crystal; symmetry; theory; E_f [eV/atom]; measured
Ti5Si3; No. 193; rev-vdW-DF2; -0.8; formation enthalpy -580 kJ/mol (298 K)
BiTeI; No. 156; HSEsol; -0.4; formation enthalpy -0.2853 eV/atom (298 K, EMF data of Aliev and Babanly 2008)
rock-salt LiI; -; LAK; -1.3; formation enthalpy -64.8 kcal/mol (single crystal, 298 K)
USi3; No. 221; r²SCAN+D4; -0.3; formation enthalpy -130.5 kJ/mol (cubic, 298 K)
alpha-MnAs; -; MACE-MPA-0 (a learned potential that was trained on PBE), at its own relaxed structure and not DFT's; -0.2; formation enthalpy -57.7 kJ/mol (NiAs type, 298 K)
fluorite-type PrH2; -; r²SCAN; -0.7; formation enthalpy -47.4 kcal/mol (298 K)
orthorhombic WBi2O6; No. 29; rVV10; -1.9; formation enthalpy -1441 kJ/mol (oxide-melt solution calorimetry)
CsCl-type AgY; -; revTPSS; -0.3; formation enthalpy -53.6 kJ/mol